{"formula": "Ba4As2Se", "sg": "Pnma", "xc": "r2SCAN", "total magnetic moment per atom [μ_B/atom]": 0.00}
{"formula": "Sn2SbTe", "sg": "R3m", "xc": "r²SCAN+rVV10", "mass per unit volume [g cm⁻³]": 6.14, "crystal binding energy relative to isolated atoms [eV/atom]": 3.18, "density of states at the Fermi energy [per eV per atom]": 0.05}
{"formula": "L10 NiCu", "xc": "r2SCAN", "shear modulus [GPa]": 71, "tensile modulus [GPa]": 189, "measured": "Cu0.5Ni0.5 (alloy, Fm-3m): Young's modulus 200 GPa (film, homogeneous annealed foil, (111) texture, in-plane, microtensile test)"}
{"formula": "La4FeIr5", "sg": "C2", "xc": "r2SCAN", "compression modulus [GPa]": 113}
{"formula": "Sr3Lu2Si3O12", "sg": "Ia-3d", "case": "site: Sr", "xc": "an estimate of Ce³⁺'s light (PBEsol ΔSCF and a learned potential's force constants, scaled to measurement)", "est. Ce(III) 5d-to-4f transition energy in emission [eV]": 2.30}
{"formula": "ThPdSn", "sg": "Pnma", "xc": "r2SCAN", "remark": "the magnetic order is undecided", "largest site-resolved magnetic moment [μ_B]": 0.07, "net magnetization [T]": 0.03, "magnitude of the spin polarisation P at the Fermi energy [%]": 41}
{"formula": "Y12Bi3PdSe8", "sg": "C2/m", "xc": "r²SCAN+rVV10", "mean atomic volume [Å³/atom]": 25.5}
{"formula": "NbO2", "sg": "P21/c", "case": "(011)-oriented surface", "xc": "r2SCAN", "vacuum work function [eV]": 3.66}